Calculations on the point defect Si_Ga in Ca3Cu7Ga2 (C2/m, monoclinic) (1 in 6) with r2SCAN yield an average DOS within approximately ±0.4 eV of the Fermi level of 0.444 states/eV per atom.
With r²SCAN-L, we obtain for the point defect Sb_Sn (site 1 of 4) in SrY2Sn9 (P4/mmm, tetragonal) (1 in 18) an average DOS within approximately ±0.4 eV of the Fermi level of 0.510 states/eV per atom.
Calculations on the point defect Ti_V[0] in TiV4Mo3 (P4/mmm, tetragonal) (32-atom cell) with r²SCAN+SOC yield an average DOS within approximately ±0.4 eV of the Fermi level of 1.213 states/eV per atom.
With PBEsol, we obtain for the point defect In_Al (site 6 of 9) in Pt4Cu2Al9 (P3m1, trigonal) (1 in 27) an average DOS within approximately ±0.4 eV of the Fermi level of 0.202 states/eV per atom.
Calculations on the point defect Zr_Ta in TaCu2 (P6/mmm, hexagonal) (1 in 12) with HSE06 yield an average DOS within approximately ±0.4 eV of the Fermi level of 0.210 states/eV per atom.
With r2SCAN, we obtain for the point defect Tl_Al in G-phase MnAl12 (4.17% Tl) an average DOS within approximately ±0.4 eV of the Fermi level of 0.293 states/eV per atom.
Calculations on Sc5As4S (Immm, orthorhombic) with PBEsol yield an average DOS within approximately ±0.4 eV of the Fermi level of 0.226 states/eV per atom.
With LDA, we obtain for Ba4SrSn3O12 (Im-3m, cubic) an average DOS within approximately ±0.4 eV of the Fermi level of 0.760 states/eV per atom.
With MS-B86bl, we obtain for Pd2SnTe3Se3 (Cm) an average DOS within approximately ±0.4 eV of the Fermi level of 0.448 states/eV per atom.
Calculations on the point defect v_Ir[0] in TaIrSi (Pnma, orthorhombic) (24-atom cell) with SCAN+rVV10 yield an average DOS within approximately ±0.4 eV of the Fermi level of 0.367 states/eV per atom.
With PBEsol, we obtain for Cu2SnTe3 (Cc, monoclinic) an average DOS within approximately ±0.4 eV of the Fermi level of 0.246 states/eV per atom.
Calculations on the point defect v_Ni[0] (site 3 of 3) in Ru3PtNi3Ge4 (P3m1, trigonal) (33-atom cell) with HSE06 yield an average DOS within approximately ±0.4 eV of the Fermi level of 0.485 states/eV per atom.
Calculations on the point defect Rh_Si in Hf3Si2 (P4/mbm, tetragonal) (1 in 12) with r²SCAN+SOC yield an average DOS within approximately ±0.4 eV of the Fermi level of 0.658 states/eV per atom.
Calculations on the point defect Au_V[0] in V6IrAu (Pm-3, cubic) (32-atom cell) with MS0 yield an average DOS within approximately ±0.4 eV of the Fermi level of 0.947 states/eV per atom.
With rVV10, we obtain for NbW2MoTe8 (P3m1, trigonal) an average DOS within approximately ±0.4 eV of the Fermi level of 0.343 states/eV per atom.
Calculations on the point defect Ta_Pt in Cu3Au-type PtCu3 (1 in 8) with r2SCAN yield an average DOS within approximately ±0.4 eV of the Fermi level of 0.416 states/eV per atom.
Calculations on Heusler Co2FeSi with LDA yield an average DOS within approximately ±0.4 eV of the Fermi level of 1.220 states/eV per atom, a spin polarisation near the Fermi level of -65.81 % and a max. atomic spin moment m_s of 2.554 μB. Measurements on it find an ordered moment of 2.6 μB (L2_1 full Heusler, for Fe, 300 K, XMCD at L2).
With LDA, we obtain for the point defect v_Nb[0] in Sr3Nb2O7 (I4/mmm, tetragonal) (24-atom cell) an average DOS within approximately ±0.4 eV of the Fermi level of 0.423 states/eV per atom.
Calculations on the point defect Li_Au (next to 9 Au and 3 Cu) in Au5Cu (P-62m, hexagonal) (1 in 30) with HSE06 (remark: doubtful: the average over energy may be far from the value at the Fermi level itself, and can even change the other way) yield an average DOS within approximately ±0.4 eV of the Fermi level of 0.271 states/eV per atom.
With r2SCAN, we obtain for Nb5PdSe8 (P1, triclinic) (close pair) an average DOS within approximately ±0.4 eV of the Fermi level of 0.459 states/eV per atom and a pairwise interaction energy ΔE_int (positive = repulsive) of 0.280 eV.
Calculations on Mg2Pt4AlSi3 (P-4m2, tetragonal) with LAK yield an average DOS within approximately ±0.4 eV of the Fermi level of 0.379 states/eV per atom.
Calculations on the point defect Zn_Ge in Ge-I (1 in 54) with vdW-DF-cx yield an average DOS within approximately ±0.4 eV of the Fermi level of 0.107 states/eV per atom.
With OFR2, we obtain for HfZr3Sn2N2 (P3m1, trigonal) (remark: doubtful) an average DOS within approximately ±0.4 eV of the Fermi level of 0.476 states/eV per atom.
With r2SCAN, we obtain for a neutral Rh vacancy (site 1 of 4) in Ru2Rh9Pt (P4/mmm) (48-atom cell) an average DOS within approximately ±0.4 eV of the Fermi level of 1.217 states/eV per atom.
Calculations on the point defect Ag_Pt in FeCo2PtNi4 (P4/mmm, tetragonal) (1 in 4) with r²SCAN+rVV10 yield an average DOS within approximately ±0.4 eV of the Fermi level of 0.759 states/eV per atom, a spin polarisation near the Fermi level of -64.16 %, a cell spin magnetic moment of 40.24 μB and a max. atomic spin moment m_s of 3.137 μB.
Calculations on SrYCr2O8 (I-4m2, tetragonal) with r2SCAN yield an average DOS within approximately ±0.4 eV of the Fermi level of 0.362 states/eV per atom, a spin polarisation near the Fermi level of 96.57 % and a max. atomic spin moment m_s of 0.554 μB.
With PBEsol, we obtain for the point defect H_i[0] in Ti5AuIn4 (P4/mmm, tetragonal) (40-atom cell) an average DOS within approximately ±0.4 eV of the Fermi level of 0.873 states/eV per atom.
With rev-vdW-DF2, we obtain for the point defect Al_Zn in V2Ir3Zn (P4/mmm, tetragonal) (1 in 4) an average DOS within approximately ±0.4 eV of the Fermi level of 0.845 states/eV per atom.
With r²SCAN+SOC, we obtain for Sn3Si5C6Ge2 (P1) an average DOS within approximately ±0.4 eV of the Fermi level of 0.123 states/eV per atom.
With GAM, we obtain for the point defect Pb_Mo (next to 8 Mo and 4 Ru) in Mo5Ru8Co (Cm, monoclinic) (1 in 15) an average DOS within approximately ±0.4 eV of the Fermi level of 1.035 states/eV per atom.
Calculations on TaNbMo2 (P4/mmm, tetragonal) with r2SCAN yield an average DOS within approximately ±0.4 eV of the Fermi level of 0.677 states/eV per atom.
Calculations on a neutral Al interstitial in NbPd5Al (P4/mmm) (28-atom cell) with HSE06 yield an average DOS within approximately ±0.4 eV of the Fermi level of 0.449 states/eV per atom.